DFT results

La2Ni3 [No. 64], [001] axis strained uniaxially by -1% by r2SCAN => length of lattice vector a 4.974 Å, unit-cell edge length b 9.642 Å, unit-cell edge length c 7.881 Å, calculated density 7.977 g/cm³, mean nearest-neighbour distance 2.664 Å, shortest center-to-vertex distance in the Ni coordination polyhedron 2.487 Å; vs measured: La2Ni3 (Cmce): a = 5.114, b = 9.732, c = 7.907 Å (diffraction, on the paper's own axes)
magnetite (Fe3O4) [Fd-3m], -1% uniaxial strain along [110] by MS-PBEl => calculated VBM–CBM gap 0.0 eV
CaAuZn [No. 62] by HSE12s+SOC => density of states within about 0.4 eV of the Fermi energy 0.436 states/eV per atom
Fe2Al3Sn [No. 227] by LDA => density of states within about 0.4 eV of the Fermi energy 0.712 states/eV per atom